First-principles data

| crystal | space group | case | theory | remark | result | experimental value |
|---|---|---|---|---|---|---|
| Zn2SnGeN4 | Pc | 2.5 GPa | GGA-PBE | - | mean atomic volume 12.6 Å³ per atom | - |
| HfMo2Si6 | C222 | - | GGA-PBEsol | doubtful: the average over energy may be far from the value at the Fermi level itself, and can even change the other way | DOS near EF (about ±0.2 eV) 0.284 states/eV per atom | - |
| MgTiO3 | C2/c | - | GGA-PBE | doubtful: it includes the strain energy of another functional's geometry | E_f -2.90 eV atom⁻¹ | MgTiO3 (geikielite, rhombohedral, R-3): formation enthalpy = -1573 kJ/mol, or -3.2601 eV/atom (298 K) |
| ScNbO4 | Cmmm | +3% [010] uniaxial strain | HSE | - | calculated lowest direct band-gap energy E_dir 3.598 eV | unstrained ScNbO4 (monoclinic wolframite-type, P2/c): band gap = 4.8 eV (powder, UV-vis diffuse reflectance) |
| TaNb2WSi4 | R3m | - | PET-OMAD-S (machine-learned potential) | doubtful: it relaxed to a cell whose proportions differ from the given one's by over 8% | minimum optical phonon frequency ω_min at the Γ point (imaginary modes negative) 96.55 1/cm | - |
| PtCoNi2Si4 | Pm | - | revPBE | - | E_f -0.52 eV atom⁻¹ | - |
| GaAl5N3P3 | Cm | under biaxial strain of -1% in the (001) plane | PBE0@PBE | - | calculated band gap Eg 1.68 eV | - |
| Pt4GeSi | Pmn21 | - | LAK | doubtful: it includes the strain energy of another functional's geometry | E_f -0.46 eV atom⁻¹ | - |
| Ca2CdGe | Fmmm | - | vdW-DF-cx | - | calculated band gap Eg 0.00 eV | - |
| ordered Sc0.5In0.5N | C2 | - | GGA-PBE | - | effective mass of electrons 0.16 m_e | - |
| KGaSe2 | I-42d | under biaxial strain of +1.6% in the (001) plane | r²SCAN | - | mean atomic volume 29.1 Å³ per atom | - |
| Hf5NbN6 | P-3m1 | - | r²SCAN | - | calculated band gap Eg 0.00 eV | - |
| SnAl2 | Immm | under biaxial strain of +0.8% in the (010) plane | GGA-PBE | doubtful | E(ε) − E(0) 0.983 meV/atom | - |
| MgNi3O4 | R-3m | under biaxial strain of -2.4% in the (11-20) plane | GGA-PBEsol | - | out-of-plane strain normal to (11-20) 2.282 % | - |
| PbSnO2 | P4/nmm | - | r2SCAN+rVV10 | - | mean atomic volume 18.6 Å³ per atom | - |
| NaLiV2O4 | P-3m1 | on the lattice of NaLiNb2O4 | GGA-PBE | - | G_VRH 68.18 GPa; E_Hill 159.2 GPa; C11 225.7 GPa; C12 50.03 GPa; C13 -5.86 GPa | - |
| rock salt GeS | Fm-3m | - | PET-OMat-S (machine-learned potential) | - | mean atomic volume 20.1 Å³ per atom | GeS (Pnma): volume = 20.48 Å³/atom (diffraction) |
| BaSrHf2O6 | P4/mmm | - | GGA-PBE | doubtful: it includes the strain energy of another functional's geometry | E_f -3.42 eV atom⁻¹ | - |
| ordered Ga0.5In0.5N | C2/m | - | SevenNet-0 (machine-learned potential) | - | mean atomic volume 11.6 Å³ per atom | - |
| Mn5Co4Pd | P4/m | - | GGA-PBEsol | - | magnetic moment 2.10 Bohr magnetons per atom | - |
| orthorhombic CsPbBr3 | Pnma | - | MACE-MPA-0 (machine-learned potential) | - | mean atomic volume 40.8 Å³ per atom | volume = 39.83 Å³/atom (diffraction) |
| MnTe | P6_3/mmc | - | PET-OMat-S (machine-learned potential) | doubtful: it relaxed to a cell whose proportions differ from the given one's by over 8% | mean atomic volume 23.3 Å³ per atom | MnTe (Fm-3m): volume = 26.73 Å³/atom (diffraction) |
| PdNi3Si4 | Pm | - | LDA | - | DOS near EF (about ±0.2 eV) 0.272 states/eV per atom | - |
| BaPbNb2O6 | Fm-3m | - | GGA-PBE | - | compression modulus 174 GPa | - |